C44: calculated and measured

### PbTiO3 (P4mm)
| source | value | notes |
|---|---|---|
| measured | 65 GPa | perovskite, 300 K, Brillouin scattering |
| measured | 65.1 GPa | Brillouin scattering |
| measured | 69 GPa | tetragonal |
| PBEsol | 57.65 GPa | calculated |

### chromite (FeCr2O4)
| source | value | notes |
|---|---|---|
| measured | 117 GPa | chromite, spinel, single crystal, 298 K |
| PBE0 | 91.1 GPa | calculated |
| HSE06 | 90.9 GPa | calculated |
| PBEsol | 68.1 GPa | calculated |
| PBE | 72.8 GPa | calculated |
| r2SCAN | 81 GPa | calculated |

### cadmoindite (CdIn2S4)
| source | value | notes |
|---|---|---|
| measured | 25.7 GPa | spinel, 300 K, Brillouin scattering |
| PET-OMat-S (machine-learned potential) | 33.75 GPa | calculated |
| r2SCAN | 38.7 GPa | calculated |
| PBEsol | 36.33 GPa | calculated |

### 3C-SiC (F-43m)
| source | value | notes |
|---|---|---|
| measured | 256 GPa | zinc blende (3C, beta), quoted earlier experiment |
| measured | 250 GPa | 3C |
| measured | 236 GPa | - |
| PBE | 240.5 GPa | calculated |
| PBE0 | 261 GPa | calculated |
| LDA | 250.5 GPa | calculated |
| HSE06 | 261 GPa | calculated |
| PBEsol | 243.8 GPa | calculated |

### wurtzite AlN (P63mc)
| source | value | notes |
|---|---|---|
| measured | 125 GPa | wurtzite, 298 K |
| measured | 118 GPa | - |
| measured | 122.9 GPa | wurtzite |
| measured | 123 GPa | hexagonal, single crystal, extracted by fitting measured SAW data, surface acoustic wave velocities |
| LDA | 115.5 GPa | calculated |
| PBEsol | 111.7 GPa | calculated |
| PBE0 | 123 GPa | calculated |
| PBE | 112.2 GPa | calculated |
| r2SCAN | 124 GPa | calculated |

### siderite (FeCO3)
| source | value | notes |
|---|---|---|
| measured | 41 GPa | by Brillouin spectroscopy |
| PBE | 32.5 GPa | calculated |
| PBE0 | 36.4 GPa | calculated |
| MS2 | 112 GPa | calculated |
| LDA | 54.9 GPa | calculated |
| r2SCAN | 39.7 GPa | calculated |

### fluorite-type SrCl2 (Fm-3m)
| source | value | notes |
|---|---|---|
| measured | 9.72 GPa | 195 K, ultrasonic pulse echo |
| measured | 9.45 GPa | fluorite, single crystal, 300 K, ultrasonic |
| PBE | 8.44 GPa | calculated |
| LDA | 11.65 GPa | calculated |
| r2SCAN | 9.91 GPa | calculated |
| HSE06 | 9.3 GPa | calculated |
| PBE0 | 9.4 GPa | calculated |

### Li2B4O7 (I41cd)
| source | value | notes |
|---|---|---|
| measured | 57.5 GPa | single crystal, 298 K, plate resonance |
| revPBE+D3 | 53.4 GPa | calculated |
| PBE | 53.5 GPa | calculated |
| r2SCAN | 57.2 GPa | calculated |
| PBE0 | 57.9 GPa | calculated |
| HSE06+D3 | 58.8 GPa | calculated |

### pyrope (Mg3Al2Si3O12)
| source | value | notes |
|---|---|---|
| measured | 92 GPa | pyrope, single crystal, 298 K, adiabatic |
| measured | 91.6 GPa | garnet, Brillouin scattering |
| measured | 90 GPa | pyrope, garnet, single crystal, 298 K |
| optB88-vdW | 85.9 GPa | calculated |
| r2SCAN | 93 GPa | calculated |
| PBE | 80.7 GPa | calculated |
| LDA | 91.1 GPa | calculated |
| revPBE | 77 GPa | calculated |

### LaB6 (Pm-3m)
| source | value | notes |
|---|---|---|
| measured | 90.1 GPa | single crystal, 300 K, sound velocity |
| measured | 84 GPa | single crystal, 200 K, ultrasonic |
| r2SCAN | 97.63 GPa | calculated |
| PBE | 88.9 GPa | calculated |
| r²SCAN+D3 | 101 GPa | calculated |
| PBE0 | 88.2 GPa | calculated |
| PBEsol | 91.46 GPa | calculated |

### Ca5(PO4)3F (P63/m)
| source | value | notes |
|---|---|---|
| measured | 42.5 GPa | fluoroapatite, single crystal |
| measured | 44.3 GPa | fluorapatite, 298 K |
| r2SCAN | 35.6 GPa | calculated |
| PBE0 | 34.6 GPa | calculated |
| SCAN | 42 GPa | calculated |
| HSE06 | 34.5 GPa | calculated |
| PBE | 30.9 GPa | calculated |

### Ta (Im-3m)
| source | value | notes |
|---|---|---|
| measured | 82.6 GPa | single crystal |
| measured | 81.8 GPa | bcc, single crystal, 300 K, adiabatic |
| measured | 82 GPa | bcc |
| r2SCAN | 76.7 GPa | calculated |
| PBE | 76.94 GPa | calculated |
| HSE06 | 79.57 GPa | calculated |
| LDA | 72.98 GPa | calculated |
| PBEsol | 77.15 GPa | calculated |

### RbCdF3 (Pm-3m)
| source | value | notes |
|---|---|---|
| measured | 20.4 GPa | - |
| RPBE | 12.56 GPa | calculated |
| SevenNet-0 (machine-learned potential) | 16.64 GPa | calculated |
| PBE | 16.84 GPa | calculated |

### rock-salt NaBr
| source | value | notes |
|---|---|---|
| measured | 9.9 GPa | NaCl structure, single crystal, 298 K, adiabatic, ultrasonic |
| measured | 9.7 GPa | rock-salt, single crystal, 293 K |
| PBE0 | 10.2 GPa | calculated |
| PBE | 9.58 GPa | calculated |
| PBEsol | 9.28 GPa | calculated |
| LDA | 10.05 GPa | calculated |
| r²SCAN+rVV10 | 11 GPa | calculated |

### alpha-Tl
| source | value | notes |
|---|---|---|
| measured | 7.2 GPa | α-Tl, hcp |
| measured | 7.3 GPa | hcp, 300 K |
| measured | 7.26 GPa | hexagonal, single crystal, 300 K, adiabatic |
| PBEsol | 9.79 GPa | calculated |
| PBE | 8.03 GPa | calculated |
| LDA | 9.3 GPa | calculated |
| HSE06 | 9.5 GPa | calculated |
| r2SCAN | 7.3 GPa | calculated |

### α-Al
| source | value | notes |
|---|---|---|
| measured | 28 GPa | single crystal, 300 K |
| SevenNet-0 (machine-learned potential) | 23.96 GPa | calculated |
| MACE-MPA-0 (machine-learned potential) | 29.42 GPa | calculated |
| PBE0 | 31.2 GPa | calculated |
| PET-MAD-S 1.6 (machine-learned potential) | 37.45 GPa | calculated |
| LDA | 38.01 GPa | calculated |